Simulation summary

Within r2SCAN meta-GGA, MgSc2SnO6 in R3 is found to have a ΔHf of -3.05 eV/atom.

Within r2SCAN+D3(BJ), C1 O1 Ta2 in P3m1, no. 156 is found to have a theoretical electronic band gap of 0.00 eV.

Within DFT (PBEsol), Al1 C2 Ta2 Zr1 in P63/mmc, no. 194 is found to have an electrical resistivity at 300 K of 17.8 uOhm cm.

Sc1 Sr1 Te4 Y1 in P2/m, no. 10 was studied in HSE06 hybrid DFT, where its ΔH_mix relative to SrY2Te4 (P2/m) and SrSc2Te4 (P2/m) equals 1.888 meV atom⁻¹ and its directional harmonic mean hole mass ⟨1/mh*⟩⁻¹ equals 0.333 m_0.

C1 Ge2 Sn3 in I-4m2, no. 119 was studied in DFT (PBEsol) (remark: without LO-TO splitting), where its highest phonon wavenumber at q = 0 (without LO–TO splitting) equals 438 cm^-1.

Within r2SCAN meta-GGA, RuAuZnSn in F-43m is found to have a volume of 16.3 Å³ per atom.

Within vdW-DF3-opt2, Ag1 Mg3 Zn2 in P4/mmm, no. 123 (remark: doubtful: it includes the strain energy of another functional's geometry) is found to have a ΔHf of -0.14 eV/atom.

Within rev-vdW-DF2, In1 Pt2 Sr2 in Immm, no. 71 is found to have a volume of 25.4 Å³ per atom. As measured, In1 Pt2 Sr2 (C2/c) has a volume of 24.86 Å³/atom (diffraction).

Within HSE06 hybrid DFT, Sb1 Se5 in P2/m, no. 10 is found to have a theoretical electronic band gap of 0.00 eV.

Within r2SCAN meta-GGA, L12 Ni3Ge in Pm-3m, no. 221 (-1.5% equibiaxial strain in (111)) is found to have a volume of 10.8 Å³ per atom.

Cu5 Mg1 in P6/mmm, no. 191 was studied in r2SCAN meta-GGA, where its DOS within ~0.2 eV of EF equals 0.318 states/eV per atom, its ħω_p (directional average) equals 6.929 eV, its intraband plasma energy for polarisation parallel to the basal plane equals 6.367 eV, its c-axis unscreened plasma energy equals 7.934 eV, its product of resistivity and electron mean free path, averaged over directions equals 9.364 10⁻¹⁶ Ω m² and its ab-plane ρ × λ equals 10.31 10⁻¹⁶ Ω m².

Within HSE06 hybrid DFT, Cd3HgO4 in Pm-3m (remark: without LO-TO splitting) is found to have a highest phonon wavenumber at q = 0 (without LO–TO splitting) of 379 cm^-1.